Calculated properties

SevenNet-l3i5 (machine-learned potential) predicts that ordered Ga0.75Al0.25As (Pmm2, orthorhombic) has an average volume per atom of 23.8 A^3/atom.
PBEsol+U predicts that MgCd (Pm-3m) has an average volume per atom of 20.6 A^3/atom. Measurements on MgCd (Pmma) find a volume of 21.31 Å³/atom (diffraction).